DFT results

PET-OMAD-S+D3(BJ) (machine-learned potential) run on silicon(IV) oxide (SiO₂) [Fd-3m], -2.4% uniaxial strain along [111] finished: V/N = 16.9 Å^3/atom; vs experimental value: unstrained SiO2 (Fd-3m): volume = 15.04 Å³/atom (diffraction)
PBEsol run on AgBiO2 [P4mm], at 1.5 GPa (remark: without LO-TO splitting) finished: maximum zone-center phonon frequency (no LO-TO splitting) = 376 cm⁻¹
PBEsol run on ordered Ge₀.₃₇₅Si₀.₆₂₅ [Cm], +1.5% uniaxial strain along [100], other dimensions held finished: conduction-band effective mass = 0.27 mₑ
PBEsol run on V-Mn-Sn compound V₃Mn₃Sn₂ [P-6m2] finished: cell length a = 5.496 Å, c-axis lattice parameter = 4.307 Å, crystallographic density Dx = 8.182 g/cc, average nearest-neighbor distance = 2.532 Å, distance from vanadium to the closest atom in its first coordination shell = 2.440 Å, distance from vanadium to the furthest atom in its first coordination sphere = 3.055 Å